We ran MACE-MPA-0 (machine-learned potential) on calcium cerium copper oxide (CaCeCuO4) (space group Aem2) ((001)-plane biaxial strain: +1%, cell clamped out of plane) and found that its E(ε) − E(0) is 1.837 meV per atom and its average in-plane normal stress (+ tensile, − compressive) is 2.212 GPa.
We ran DFT (LDA) on B2NP (space group P3m1) and found that its bulk modulus B0 is 227 GPa.
We ran DFT-PBEsol on intermetallic Ni2CuSn (space group P-6m2) and found that its formation energy per atom is 0.13 eV atom⁻¹.
When zirconium platinum sulfide (ZrPtS4) (space group C2/m) (-1.6% strain applied along the [001] axis) is calculated with rVV10, the hole effective mass (harmonic mean over directions) is 0.983 m0, the E(ε) − E(0) is 1.432 meV per atom and the axial stress under uniaxial loading (tensile positive) is -1.311 GPa.
When TaCrN2 (space group P4/mmm) (+4.5% biaxial strain in the (001) plane, other dimensions held) is calculated with SevenNet-l3i5 (machine-learned potential), the E(ε) − E(0) is 64.57 meV per atom and the average in-plane normal stress (+ tensile, − compressive) is 20.66 GPa.
When thallium manganese vanadium fluoride (TlMnVF6) (space group P321) is calculated with PBE+U, the formation energy per atom is -2.79 eV atom⁻¹.
We ran DFT-PBE on NaBiZrTiO6 (space group Cm) (remark: doubtful) and found that its hole effective mass (harmonic mean over directions) is 1.765 m0.
When ordered Hf1.5Zr1.5O (space group C2) (biaxial ε∥ = +2%, (001) plane) is calculated with DFT-PBE, the V/N is 18.3 Å³/atom.
When sodium copper selenide (NaCuSe) (space group P4/nmm) (-2.4% strain applied along the [110] axis) is calculated with RPBE, the lowest q = 0 optical phonon frequency ν_opt (minus sign if imaginary) is 57.74 cm⁻¹.
We ran RPBE+D3 on wurtzite AlSb (-2.25% uniaxial deformation along [0001], cell otherwise fixed) and found that its E(ε) − E(0) is 5.859 meV per atom and its axial stress under uniaxial loading (tensile positive) is -2.696 GPa.
We ran DFT-PBEsol on rubidium platinum carbide (Rb2PtC2) (space group P-3m1) (remark: without LO-TO splitting) and found that its top zone-centre optical mode is 1791 cm⁻¹. As measured, it has a highest zone-centre phonon of 1833 cm⁻¹ (powder, Raman).
We ran DFT-PBEsol on intermetallic Ni2AuSn (space group Cmcm) ((001)-plane biaxial strain: +2.4%, cell clamped out of plane) and found that its computed E_gap is 0.00 eV.